First-principles data

L10 GaMn
functional: r2SCAN
maximum local magnetic moment: 3.45 Bohr magnetons
net magnetization: 0.00 T
absolute value of the spin polarization at E<sub>F</sub>: 0.00 %
magnetic energy difference ΔE = E<sub>other</sub> − E<sub>FM</sub> (lowest-energy other order): -75 meV per magnetic atom
lab value: GaMn (L1_0, P4/mmm): saturation magnetisation = 0.78 T

Ca<sub>2</sub>Ni<sub>2</sub>Rh (Immm, No. 71)
functional: r2SCAN
mean atomic volume: 18.3 Å³/atom

BABF (P-62c, No. 190)
functional: an independent-particle absorption spectrum (r2SCAN, shifted to HSE06's gap)
calculated offset of the absorption edge above E<sub>g</sub>: 0.66 eV
double refraction for 589 nm light: 0.032
589 nm refractive index: 1.63

KS<sub>2</sub>Sc (R-3m, No. 166)
functional: HSE06
hole Fermi surface complexity factor (HSE06): 1.3
HSE06 hole effective mass along the lightest direction: 0.53 m₀
m<sub>h</sub>* in the heaviest direction (HSE06): 4.24 m₀
smallest HSE06-calculated vertical energy distance from the hole band to the next band near the VB edge: 0.07 eV
assured hole Fermi surface complexity factor (HSE06): 1.3
assured HSE06 hole DOS effective mass: 0.92 m₀

Fe<sub>2</sub>K<sub>4</sub>O<sub>5</sub> (P2<sub>1</sub>/c, No. 14), (100) surface
functional: r2SCAN
surface formation energy: 0.39 J/m^2

Ga2GeTe (I-42d), gap: HSE06, wavelength: 589, thickness: 500
functional: r2SCAN with independent particles and HSE06's gap
spread in the absorption edge across light polarizations: 0.10 eV
absorption coefficient at 589 nm: 6.21 per μm
theoretical maximum solar cell efficiency for a film 500 nm thick: 29.6 %
IPA optical dielectric constant: 12.15

Ruddlesden–Popper O<sub>10</sub>Sr<sub>4</sub>V<sub>3</sub>
functional: r2SCAN+U
remark: the magnetic order is undecided
maximum local magnetic moment: 1.01 Bohr magnetons
net magnetization: 0.00 T
absolute value of the spin polarization at E<sub>F</sub>: 0.00 %

CuIr (P4/nmm, No. 129)
functional: Meep, on r2SCAN
365 nm extinction ratio as a wire-grid polarizer: 31.9 dB
365 nm transmittance as a wire-grid polarizer: 70 %

MnPd<sub>6</sub>Ta (P4/mmm, No. 123)
functional: r2SCAN
volumetric mass density: 12.05 g/cm³
energy relative to the most stable decomposition products: -39 meV per atom
cohesion energy: 4.95 eV/atom
DOS at the Fermi level: 0.25 per eV per atom

AgCdGaTe<sub>3</sub> (Cm, No. 8), temperature: 300
functional: Boltzmann equation in PET-OMat, on a structure that the potential relaxed and DFT didn't
off-diagonal share of the lattice thermal conductivity at 300 K in an MLIP-based BTE calculation: 3.84 %
4-phonon scattering normalised by total scattering for heat-transporting modes at 300 K (phonon Boltzmann equation, MLFF): 24.0 %
phonon mean free path at which the normalized cumulative κ<sub>L</sub> reaches 0.5 (BTE with an MLFF, T = 300 K): 70.9 nm
lattice thermal conductivity along the a axis at 300 K from the Boltzmann transport equation with a machine learning interatomic potential: 1.68 W m-1 K-1
bb component of the lattice thermal conductivity tensor at 300 K (BTE with MLIP force constants): 1.77 W m-1 K-1
κ<sub>L</sub> along c at 300 K (MLIP-BTE): 1.79 W m-1 K-1

La<sub>2</sub>O<sub>5</sub>Re (I4/m, No. 87)
functional: HSE06
calculated minimum vertical gap between the valence and conduction bands: 2.18 eV
calculated energy gap including spin-orbit interaction: 2.02 eV
volumetric mass density: 7.55 g/cm³
energy relative to the most stable decomposition products: -45 meV per atom

9R-barium metasilicate
functional: HSE06
calculated band gap: 5.32 eV

barium magnesium tungstate (Fm-3m, No. 225)
functional: a learned potential, harmonic, on a structure that the potential relaxed and DFT didn't
frequency of the softest zone-centre optic mode with a machine-learning interatomic potential (negative when imaginary): 127 1/cm
ω<sub>max</sub>(Γ) (MLIP, no LO-TO splitting): 823 1/cm
lowest phonon frequency at cell-doubling wavevectors from a machine-learning potential (negative if imaginary): 82 1/cm
largest imaginary phonon frequency from a machine-learning potential (given as negative, 0 if none): 0 1/cm
highest phonon frequency from a machine-learned interatomic potential: 823 1/cm
MLIP-predicted mean phonon wavenumber: 329 1/cm
lab value: highest zone-centre phonon = 817 cm⁻¹ (ordered perovskite, nu1 mode of WO6 octahedron, Raman)

Al<sub>3</sub>Cs<sub>2</sub>F<sub>12</sub>Li (R-3m, No. 166)
functional: r2SCAN
ΔH<sub>f</sub>: -3.68 eV/atom

scheelite strontium tungstate
functional: r2SCAN+U
r2SCAN+U BTE 4ph share of heat-carrying phonon scattering at T = 300 K: 6.0 %

barium ditelluride (I4/mcm, No. 140), temperature: 300
functional: HSE06
κ<sub>ph</sub> at 300 K along the most thermally conductive direction, from the BTE at the HSE06 level: 1.32 W m-1 K-1
mean phonon thermal conductivity κ<sub>ph</sub> at 300 K for isotopically pure material (Boltzmann transport, HSE06): 1.32 W m-1 K-1
HSE06-BTE ratio of four-phonon to total scattering for heat-conducting modes at T = 300 K: 10.0 %
Λ<sub>50</sub> at 300 K (phonon BTE, HSE06): 8.3 nm
a-axis lattice thermal conductivity at 300 K (BTE, HSE06): 1.32 W m-1 K-1
BTE-calculated LTC along the b axis at 300 K using HSE06: 1.32 W m-1 K-1

CuAl2-type iron digermanide
functional: r2SCAN, for the best-conducting or the mean polarisation
remark: above a zero of ε1 at 0.29 eV that is too damped to count
lowest plasmon energy (best-conducting or mean polarization): 18.97 eV

Cs<sub>2</sub>P<sub>2</sub>Sn (Ibam, No. 72)
functional: HSEsol
ΔH<sub>f</sub>: -0.44 eV/atom

strontium selenate (Pbcn, No. 60)
functional: HSE06
calculated minimum vertical gap between the valence and conduction bands: 4.19 eV

NiMnFeO4 (Imma)
functional: time-dependent LDA
TDDFT principal electron energy-loss peak position: 23.7 eV

Be<sub>2</sub>TlZr<sub>2</sub> (P4/mbm, No. 127), spin-orbit: if heavy
functional: the Boltzmann equation for a metal (on r2SCAN's electron-phonon coupling, with PBEsol's spin-orbit correction)
phonon-limited electrical resistivity at 300 K (r2SCAN, including any spin-orbit correction): 42.54 μΩ·cm
electron-phonon resistivity at 300 K along the direction of highest conductivity: 28.83 μΩ·cm
resistivity anisotropy ρ<sub>max</sub>/ρ<sub>min</sub>: 1.94
conduction-electron mean free path at 300 K calculated with r2SCAN plus any correction for spin-orbit interaction: 5.7 nm
Drude momentum relaxation time of electrons at 300 K in r2SCAN, with any spin-orbit coupling correction included: 12.9 fs
electrical resistivity of a square nanowire 8 nm wide at 300 K (r2SCAN, with any SOC correction): 43.9 μΩ·cm

hexagonal GaInO<sub>3</sub> (P6<sub>3</sub>/mmc, No. 194)
functional: r2SCANh
calculated minimum vertical gap between the valence and conduction bands: 3.39 eV
calculated energy gap including spin-orbit interaction: 3.16 eV
volumetric mass density: 6.78 g/cm³
energy relative to the most stable decomposition products: -2 meV per atom
lab value: GaInO3 (β-Ga2O3 type, C2/m): band gap = 3.3 eV (approximate)

Ag3PSe4 (Pmn21)
functional: r2SCAN+rVV10
volumetric mass density: 5.86 g/cm³
energy relative to the most stable decomposition products: 15 meV per atom
cohesion energy: 3.12 eV/atom

NbSi (Cmcm, No. 63)
functional: r2SCAN
magnetic moment per atom: 0.00 μB per atom

B<sub>4</sub>MgTa (P6/mmm, No. 191)
functional: r2SCAN
bulk modulus: 210 GPa

ordered Hf<sub>0.2</sub>Zr<sub>0.8</sub>C (R-3m, No. 166)
functional: r2SCAN
mean atomic volume: 13.0 Å³/atom

BaYSi4N7 (P63mc), (10-11) surface
functional: r2SCAN
remark: may be polar
surface formation energy: 2.14 J/m^2

α-PbO2-type tin dioxide
functional: HSE06
calculated minimum vertical gap between the valence and conduction bands: 3.22 eV
calculated energy gap including spin-orbit interaction: 3.22 eV
volumetric mass density: 7.07 g/cm³
energy relative to the most stable decomposition products: 19 meV per atom
lab value: SnO2 (Pbcn): band gap = 3.74 eV (film, optical transmission); SnO2 (tetragonal, P42/mnm): density = 6950 kg/m³ (293 K)

As<sub>3</sub>In<sub>4</sub>Se (I-42m, No. 121), (102) surface
functional: r2SCAN+rVV10
workfunction: 4.07 eV

Tm4ZrN5 (C2/m), (201) surface
functional: r2SCAN
surface formation energy: 1.79 J/m^2

Ag2HgSe2 (P21/c)
functional: r2SCAN+rVV10
bulk modulus: 61 GPa

zinc-blende gallium antimonide
functional: TASK
calculated TASK lowest direct band gap minus fundamental band gap: 0.00 eV